Q: What does r2SCAN+D3(BJ) give for a neutral Al antisite on the Ga site (Al_Ga) (site 3 of 3) in InGa₃Al₃Sb₇ (Imm2) (simulation box of 28 atoms)?
A: The calculated widest gap in the density of states around EF is 0.953 eV and the calculated HOMO-LUMO gap is 0.953 eV.

Task: estimate the r²SCAN result for SnSi₅C₆ (P4̄m2).
Answer: calculated widest gap in the density of states around EF 1.438 eV and calculated HOMO-LUMO gap 1.438 eV

Task: estimate the r²SCAN result for a neutral H interstitial defect (Hᵢ) in BeHg₃S₄ (Cm) (simulation box of 32 atoms).
Answer: calculated widest gap in the density of states around EF 0.607 eV and calculated HOMO-LUMO gap 0.000 eV

Q: What does HSE give for ordered BeSe₀.₅Te₀.₅ (P4̄m2)?
A: The calculated widest gap in the density of states around EF is 2.600 eV and the calculated HOMO-LUMO gap is 2.600 eV.

Q: What does HLE16 give for La on the Cd site (La_Cd) in ordered Cd₀.₁₂₅Zn₀.₈₇₅O (P3m1) (1 out of 4) (remark: doubtful)?
A: The calculated widest gap in the density of states around EF is 2.180 eV.

Q: What does HSE give for Al on the Sc site (Al_Sc) in wolframite-type ScNbO₄ (1 out of 4)?
A: The calculated widest gap in the density of states around EF is 5.126 eV and the calculated HOMO-LUMO gap is 5.126 eV.
When undoped ScNbO4 (monoclinic wolframite-type, P2/c) is measured, the band gap is 4.8 eV (powder, UV-vis diffuse reflectance).

Q: What does r²SCAN give for Cd4S3Te (R3m)?
A: The calculated widest gap in the density of states around EF is 0.241 eV and the calculated HOMO-LUMO gap is 0.241 eV.

Task: estimate the mTASK result for Sn on the Sb site (Sn_Sb) in Fr₅AgSb₂ (R3̄m) (1 out of 8) (remark: doubtful).
Answer: calculated widest gap in the density of states around EF 1.700 eV

Q: What does mBJ give for a neutral H monovacancy (V_H) in LiH₂SeI (Pmma) (simulation box of 40 atoms)?
A: The calculated widest gap in the density of states around EF is 2.375 eV and the calculated HOMO-LUMO gap is 1.312 eV.

Task: estimate the r2SCAN+D4 result for I on the Se site (I_Se) in Cd₆SSe₂Te₃ (C222) (1 out of 4).
Answer: calculated widest gap in the density of states around EF 0.976 eV and calculated HOMO-LUMO gap 0.000 eV

Task: estimate the DFT-LDA result for In2GaAlP4 (P3m1).
Answer: calculated widest gap in the density of states around EF 0.646 eV and calculated HOMO-LUMO gap 0.646 eV
As measured, Al0.25Ga0.25In0.5P (alloy, F-43m) has a band gap of 2.25 eV (disordered alloy, at direct-indirect crossover composition).

Task: estimate the HSE06+D3(BJ) result for CdSnZnO3 (P21/m).
Answer: calculated widest gap in the density of states around EF 1.692 eV and calculated HOMO-LUMO gap 1.692 eV